Calculated properties

Q: What does rev-vdW-DF2 give for copper chromium thiophosphate (CuCrP$_{2}$S$_{6}$) in C2?
A: The magnetization M is 0.30 μB/atom.

Task: estimate the PBEsol result for vanadium(III) oxyfluoride (VOF) in R-3.
Answer: magnetization M 0.67 μB/atom

Q: What does PBE give for SnMn$_{3}$ in P6$_{3}$/mmc (spins alternating (0001) planes)?
A: The magnetization M is 0.00 μB/atom.

Task: estimate the revTPSS result for NiAgCo$_{6}$ in P-6m2.
Answer: magnetization M 1.40 μB/atom

Measurements on unstrained Fe0.25Co0.25Ni0.25Pt0.25 (alloy, Fm-3m) find a saturation moment per atom of 1.456 μB (50 K, isothermal magnetization curve).
Q: What does revTPSS give for NiPtCoFe in Pmmm (+1.6% biaxial strain in the (010) plane)?
A: The magnetization M is 1.41 μB/atom.

Task: estimate the PBE result for L12 Co$_{3}$Ti in Pm-3m (at 8 GPa) (remark: doubtful).
Answer: magnetization M 0.00 μB/atom

Q: What does HSE03 give for SnCoAg$_{2}$O$_{4}$ in C2/m (spins alternating (010) planes)?
A: The magnetization M is 0.00 μB/atom.

Q: What does r2SCAN give for Cr$_{3}$TiO$_{6}$ in R3?
A: The magnetization M is 0.40 μB/atom.

Task: estimate the TASK result for CdCl2-type NiCl2 in R-3m (+2% biaxial strain in the (0001) plane, other dimensions held).
Answer: magnetization M 0.67 μB/atom

Task: estimate the WC result for CuCo$_{7}$ in C2/m.
Answer: magnetization M 1.41 μB/atom

Q: What does PBE give for Fe3Co2Mn in P-3m1?
A: The magnetization M is 2.04 μB/atom.

Q: What does PBEsol give for rock-salt CrN in Fm-3m (-3% uniaxial strain along [111]) (remark: not the ground state)?
A: The magnetization M is 0.93 μB/atom.

Task: estimate the PBE result for Ni$_{2}$Pt$_{5}$Sc$_{4}$Ge$_{2}$ in Pbam.
Answer: magnetization M 0.00 μB/atom

Task: estimate the PBEsol result for Cu$_{3}$Co$_{3}$FeCr in P-4m2.
Answer: magnetization M 0.81 μB/atom

Task: estimate the PBEsol result for Sr2CuTeO6 (strontium copper tellurate) in I4/mmm (same cell size and shape as Ba2CuTeO6) (remark: doubtful: the run may have ended in a false, metastable or unconverged electronic or spin state).
Answer: magnetization M 0.00 μB/atom

Q: What does PBE give for NiFe$_{7}$Mn$_{8}$ in Pm-3m?
A: The magnetization M is 1.64 μB/atom.

Q: What does LAK give for NbSn$_{2}$VTe$_{8}$ in P2/m?
A: The magnetization M is 0.18 μB/atom.

Q: What does revPBE give for Ti$_{2}$TaBa$_{3}$O$_{9}$ in P4/mmm (-4.5% uniaxial strain along [100], other dimensions held)?
A: The magnetization M is 0.00 μB/atom.

Task: estimate the PBEsol result for FeCo3Ni3Ge in P4mm (-2.4% uniaxial strain along [100]).
Answer: magnetization M 0.93 μB/atom

Q: What does HSE06 give for FeTaO4 in P21/c (remark: not the ground state)?
A: The magnetization M is 0.83 μB/atom.

Q: What does PBE+D3(BJ) give for VTi$_{3}$S$_{5}$Se$_{3}$ in P3m1?
A: The magnetization M is 0.07 μB/atom.

Task: estimate the PBE+U result for NbGaMnO$_{5}$ in C2/c.
Answer: magnetization M 0.00 μB/atom

Q: What does PBE+D3(BJ) give for VMo$_{2}$WSe$_{8}$ in P-6m2?
A: The magnetization M is 0.07 μB/atom.

Task: estimate the PBE result for La2ScTiO6 in P4/mmm (at 4 GPa) (remark: doubtful).
Answer: magnetization M 0.04 μB/atom

Task: estimate the r2SCAN result for Mn3Tl2Te6O18 in P-1.
Answer: magnetization M 0.17 μB/atom

Q: What does PBE give for Ag$_{3}$Ti in Pm-3m?
A: The magnetization M is 0.54 μB/atom.

Q: What does PBE give for CsCl-type ZrCu?
A: The magnetization M is 0.00 μB/atom.

Q: What does vdW-DF give for Ni$_{2}$RuGe in Fm-3m (on the lattice of RuNi2Cd)?
A: The magnetization M is 0.40 μB/atom.

In the lab, FeCo2Si (Fm-3m) shows a saturation moment per atom of 1.492 μB (L2_1 Heusler, 5 K, SQUID magnetometry).
Task: estimate the WC result for Heusler FeCo$_{2}$Si.
Answer: magnetization M 1.31 μB/atom

Q: What does revPBE give for Mn4Pd2AlBi in Cm (remark: not the ground state)?
A: The magnetization M is 1.94 μB/atom.

Q: What does PBE give for Fe$_{3}$Ta$_{3}$C in Fd-3m?
A: The magnetization M is 0.61 μB/atom.

When unstrained Co (close-packed cubic, Fm-3m) is measured, the saturation moment per atom is 1.7 μB.
Q: What does PBE give for face-centered cubic cobalt metal (+1% biaxial strain in the (110) plane, other dimensions held)?
A: The magnetization M is 1.63 μB/atom.